DFT results

When zinc-blende boron arsenide is calculated with r2SCAN meta-GGA, the stiffness matrix element C$_{11}$ is 289 GPa, the stiffness matrix element C$_{12}$ is 66.6 GPa and the stiffness matrix element C$_{44}$ is 157 GPa. Measurements on it find a C11 of 285 GPa (cubic, single crystal, 298 K), a C12 of 76 GPa (single crystal, 295 K, picosecond interferometry) and a C44 of 149 GPa (cubic, single crystal, 298 K).

When Sr3CaCu2O6 (space group Cm) is calculated with r2SCAN meta-GGA, the shortest Cu–O distance is 1.93 Å, the shortest Ca–O distance is 2.44 Å and the shortest Sr–O distance is 2.45 Å.

We ran r2SCAN+rVV10 on Br$_{6}$Hg$_{3}$PaSe$_{2}$ (space group C2/m) and found that its occupied Se 4p band centre relative to the VBM is -2.85 eV, its Br 4p electron count per atom (filled states) is 5.2 and its occupied Br 4p band centre relative to the VBM is -3.37 eV.

When La$_{6}$RuZn$_{5}$ (space group Immm) is calculated with r2SCAN meta-GGA, the average QTAIM atomic volume of La is 24.6 Å^3, the average QTAIM atomic volume of Ru is 29.6 Å^3 and the average QTAIM atomic volume of Zn is 26.2 Å^3.